rhombohedral cesium hexafluoroosmate(V) in R-3m (uniaxially strained by +1% along [1-100]) was studied in DFT-r2SCAN, where its volume equals 18 Å³/atom.

Within optB88-vdW, triclinic HfNb3In2 in P1 (-3% (001) biaxial strain) is found to have a density of states within about 0.4 eV of the Fermi level of 0.755 states/eV per atom.

monoclinic Cd3Pb5O8 in Cm was studied in GW (G0W0 from r²SCAN), where its calculated band gap equals 2.6 eV.

orthorhombic CrCo in Pnma (at 20 GPa) was studied in LAK, where its calculated band gap equals 0.0 eV.

Within r²SCAN+D3(BJ), trigonal Mo2S2SeTe in P3m1 ((0001) plane strained biaxially by -3%, remaining dimensions unchanged) is found to have a hole mass (harmonic mean over directions) of 1.292 m_e, an energy relative to the unstrained cell of 29.87 meV/atom and a mean in-plane stress, positive in tension of -8.234 GPa.

Within r²SCAN-L, LiCu3ZrTe4 in P-43m (+3.6% shear strain between [001] and [110]) is found to have a calculated band gap of 1.5 eV.

monoclinic K2TiBr4I2 in C2/m was studied in DD-r²SCANH, where its calculated band gap equals 3.2 eV.

Experiment gives C17H10FN3O2 (P-1) a = 5.803, b = 7.565, c = 15.752 Å (single crystal, 293 K, single-crystal X-ray diffraction, on the paper's own axes). C17H10FN3O2 in P-1 (at 3 GPa) was studied in rVV10, where its lattice constant a equals 5.388 Å, its lattice constant b equals 6.877 Å, its lattice constant c equals 15.36 Å, its density equals 1.818 g/cm³, its mean distance to the nearest neighbour equals 1.188 Å and its shortest distance from F to its first shell of neighbours equals 1.378 Å.

tetragonal La2Ir3GaSi4 in P-4m2 was studied in PET-MAD-S 1.6 (machine-learned potential) (remark: without LO-TO splitting), where its highest zone-center phonon frequency equals 307 cm-1.

triclinic Y4V3GaO12 in P-1 was studied in MACE-MPA-0 (machine-learned potential), where its shear modulus (Hill average) equals 68.58 GPa, its Young's modulus (Hill average) equals 181.9 GPa, its Poisson's ratio (Hill average) equals 0.327, its longitudinal speed of sound in a polycrystal equals 6.968 km/s, its transverse speed of sound in a polycrystal equals 3.536 km/s and its elastic Debye temperature equals 520.4 K.

rhombohedral Y3O in R-3c was studied in DFT-r2SCAN, where its formation energy equals -1.5 eV/atom.

hexagonal FeAl5 in P-62m (AFM stacking of FM (10-10) layers) was studied in DFT (LDA), where its net magnetic moment equals 0.0 μB/atom.

monoclinic Rh2MnSe6 in C2/m was studied in vdW-DF-C09, where its net magnetic moment equals 0.2 μB/atom.

Within SG4, rhombohedral BeCd3S2Te2 in R3m is found to have a shear modulus (Hill average) of 16.79 GPa, a Young's modulus (Hill average) of 45.58 GPa, an elastic constant C11 of 78.38 GPa, an elastic constant C12 of 37.66 GPa, an elastic constant C13 of 37.30 GPa and an elastic constant C33 of 100.8 GPa.

monoclinic Ba2LaNbO6 in C2/m (+3% strain along the [010] axis, no transverse cell relaxation) was studied in DFT-r2SCAN, where its uniaxial stress, positive in tension equals 5.556 GPa.

monoclinic Y4PSe2O in P2/m was studied in TPSS, where its formation energy equals -2.1 eV/atom.